When orthorhombic perovskite BTO (+1.5% isotropic strain within the (010) plane) is calculated with rigid-ion Morse (force field) (remark: doubtful), the volume per atom is 13 Å^3/atom. In the lab, unstrained BaTiO3 (Amm2) shows a volume of 12.87 Å³/atom (diffraction).

We ran HSE06@PBE on ordered Ga₀.₇₅Al₀.₂₅As [P3m1] and found that its theoretical minimum direct band gap is 1.113 eV. Measurements on Ga0.75Al0.25As (alloy, F-43m) find a band gap of 1.81 eV (film, 300 K, direct, reflectivity).

When C [Ia-3] (-2.4% biaxial strain in the (110) plane) is calculated with r2SCAN, the volume per atom is 5 Å^3/atom. As measured, unstrained C (Fd-3m) has a volume of 5.67 Å³/atom (293 K, diffraction).

We ran PET-MAD-S 1.6 (machine-learned potential) on PaIr3 [Pm-3m] (+1.2% biaxial strain in the (001) plane) and found that its elastic strain energy is 6.907 meV/atom and its average of the two in-plane principal stresses (tension taken as positive) is 5.178 GPa.

We ran optB88-vdW on WSTe [R3m] (-0.5% isotropic strain within the (0001) plane) and found that its elastic strain energy is 0.730 meV/atom and its average of the two in-plane principal stresses (tension taken as positive) is -1.057 GPa.

When AlVAs2I2 [Amm2] is calculated with PBE+D3(BJ), the net spin moment is 0.0 μB per atom.

When HfPdSi [Pnma] (at 10 GPa) is calculated with PET-MAD-S 1.6+D3(BJ) (machine-learned potential) (remark: without LO-TO splitting), the highest Γ-point phonon frequency is 405 1/cm.

When In₃AlSb₃As [R3m] is calculated with PET-MAD-S 1.6 (machine-learned potential), the volume per atom is 32 Å^3/atom.

When FeC₂N₂Te₂ [C2/m] is calculated with rev-vdW-DF2 (remark: doubtful), the electron effective mass is 0.53 m0.

When NiMn [P4/mmm] (+1.5% [001] uniaxial strain, lateral dimensions fixed) is calculated with MEAM (force field), the elastic strain energy is 1.756 meV/atom and the applied uniaxial stress (σ > 0 for tension) is 3.169 GPa.

When a nanosheet of molybdenum disulphide (MoS₂) is calculated with BLYP, the CBM depth below vacuum is 4.3 eV.

We ran PBEsol on FePt2 [I4/mmm] (on the lattice of FeNi2) and found that its density of states within about 0.2 eV of the Fermi energy is 1.034 states/eV per atom, its mean Fermi velocity ⟨vF⟩ is 4.331 10⁵ m/s, its spin polarisation of the electronic states near the Fermi level is 23.25 % and its largest atomic spin magnetic moment is 2.027 μ_B.